Simulation summary

| Formula | Symmetry | Case | Theory | Remark | Result | experimental value |
|---|---|---|---|---|---|---|
| NaAlSi2O6 jadeite | - | biaxially strained by -0.75% in the (001) plane | DFT-r2SCAN | doubtful | directionally averaged hole effective mass (harmonic mean) 2.700 m₀ | - |
| Al1 Ga1 O3 | Pmn2_1 | biaxially strained by -1% in the (001) plane | DFT-PBEsol | - | lattice constant a 3.030 Å; unit-cell parameter b 4.642 Å; length of lattice vector c 9.867 Å; mass per unit volume 3.463 g cm⁻³; average distance from each atom to its closest neighbor 1.741 Å; shortest center-to-vertex distance in the Al coordination polyhedron 1.682 Å | - |
| Hf2TiSiO8 | I-4m2 | -1.2% uniaxial strain along [110] | optB88-vdW | - | volume 11 Å³ per atom | - |
| Cu1 In1 Ir4 O8 | F-43m | - | DFT-PBE | - | volume 13 Å³ per atom | - |
| L11 NiCu | - | biaxially strained by -2% in the (0001) plane | DFT-PBEsol | doubtful | DOS within ~0.2 eV of EF 0.786 states/eV per atom; E_strain 12.07 meV/atom | - |
| TaVNb2S8 | - | sheet, -1.2% biaxial strain in its plane | DFT-PBE | doubtful | degree of spin polarisation around EF 30.22 % | - |
| NaLiB2O4 | I-4 | -3.6% uniaxial strain along [110] | PET-OMat-S (machine-learned potential) | - | E_strain 6.144 meV/atom; uniaxial stress (tension positive) -6.519 GPa | - |
| C4 Ta2 Ti1 V1 | C2/m | -1.2% uniaxial strain parallel to [010] | DFT-PBEsol | - | DOS within ~0.2 eV of EF 0.406 states/eV per atom; E_strain 2.490 meV/atom; uniaxial stress (tension positive) -6.215 GPa | - |
| cubic CsGeI3 | Pm-3m | - | PBE0 | - | calculated electronic band gap 1.6 eV | CsGeI3 (perovskite): band gap 1.63 eV |
| Al1 Ga1 In2 O4 | P-3m1 | - | MACE-MPA-0 (machine-learned potential) | - | shear modulus (VRH average) 64.68 GPa; modulus of elasticity (Hill average) 166.7 GPa; elastic stiffness constant C11 243.3 GPa; elastic stiffness constant C12 98.86 GPa; elastic stiffness constant C13 35.38 GPa; elastic stiffness constant C33 360.0 GPa | - |
| In4GaP5 | Imm2 | -2.4% uniaxial strain along [001] | HSE06@PBE | - | calculated lowest direct bandgap 1.383 eV | unstrained Ga0.2In0.8P (alloy, F-43m): band gap 1.54 eV (single crystal, 300 K, direct, absorption) |
| HfTaCSi | R3m | - | DFT-r2SCAN | - | DOS within ~0.2 eV of EF 0.612 states/eV per atom; average band velocity magnitude at EF 4.190 10⁵ m/s | - |
| C3 Nb1 Ta1 Ti1 | P3m1 | - | optB88-vdW | - | volume 11 Å³ per atom | - |
| Mg1 O2 Zn1 | P4mm | - | DFT-r2SCAN | - | calculated electronic band gap 2.6 eV | Mg0.5Zn0.5O (alloy): band gap 4.5 eV (film) |
| Co1 Cs3 O3 | P2_1/c | - | DFT-r2SCAN | - | magnetic moment 0.6 μB/atom | - |
| Nb3 Se7 Te1 W1 | P3m1 | biaxially strained by +0.75% in the (0001) plane | vdW-DF2 | doubtful | DOS within ~0.4 eV of EF 0.594 states/eV per atom | - |
| Hf3Sn3N8 | P-6 | - | PET-OMAD-S (machine-learned potential) | - | volume 17 Å³ per atom | - |
| K1 La1 O6 Ti2 | Fm-3m | lattice fixed to that of KLaHf2O6 | DFT-PBE | - | average distance from each atom to its closest neighbor 2.235 Å; ⟨dNN⟩ (Ti site, 6-fold coordination) 2.064 Å | - |
| Mo1 Ta1 W2 | P2/m | +2.25% biaxial strain parallel to (001), zero out-of-plane strain | RPBE | - | calculated electronic band gap 0.0 eV | - |
| Bi2 Ge2 Te5 | R3m | biaxially strained by +0.75% in the (0001) plane | DFT (LDA) | - | calculated lowest direct bandgap 0.292 eV | - |
| Ga1 Mn2 Pt1 | Pmmm | - | DFT-PBEsol | - | distance from Mn to its farthest first-shell neighbor 2.748 Å | - |
| Fe4Ir2PtNi | C2/m | - | MACE-MPA-0 (machine-learned potential) | - | lowest zone-center optical phonon frequency (negative if imaginary) 73.64 cm^-1 | - |
| Br1 F1 Rb2 | P4/mbm | +1% uniaxial strain parallel to [100] | DFT-r2SCAN | - | E_strain 0.253 meV/atom; uniaxial stress (tension positive) 0.267 GPa | - |
| ReSSe | P63mc | at 1 GPa | PBE+D3(BJ) | - | volume 18 Å³ per atom | - |
| Hf1 N6 Nb4 Ta1 | Pm | -1.2% uniaxial strain parallel to [010] | DFT-r2SCAN | - | DOS within ~0.4 eV of EF 0.273 states/eV per atom; E_strain 2.658 meV/atom; uniaxial stress (tension positive) -6.616 GPa | - |
| NaMnAs | P4/nmm | +6.75% shear strain between [110] and [001] | LDA+U | - | largest local magnetic moment (spin contribution) 4.229 μB | unstrained NaMnAs (PbFCl type, P4/nmm): ordered moment 4.01 μB (for Mn, extrapolated to 0 K) |
| I1 Li1 | Fm-3m | - | DFT-PBEsol | - | static dielectric constant 14 | static permittivity 16.85 |
| Al1 Cd1 Ga1 S4 | - | 2D form | DFT-PBE | - | DOS within ~0.2 eV of EF 0.254 states/eV per atom | - |
| Cd1 Cu3 Mg2 Sb4 | P-42m | - | DFT (LDA) | - | DOS within ~0.2 eV of EF 0.397 states/eV per atom | - |
| CuPt-ordered InAlP2 | - | P = 2 GPa | GW (G0W0 from PBEsol) | - | calculated lowest direct bandgap 2.496 eV | Al0.5In0.5P (alloy, F-43m): smallest direct gap 2.69 eV (film, 5 K) |
| Ag2 Co3 Lu1 | P6/mmm | - | DFT-PBE | - | magnetic moment 0.7 μB/atom | - |
| Bi1 O6 Sr2 Ti1 | P4/mmm | lattice fixed to that of Sr2TiNbO6 | DFT-PBE | - | DOS within ~0.2 eV of EF 0.084 states/eV per atom | - |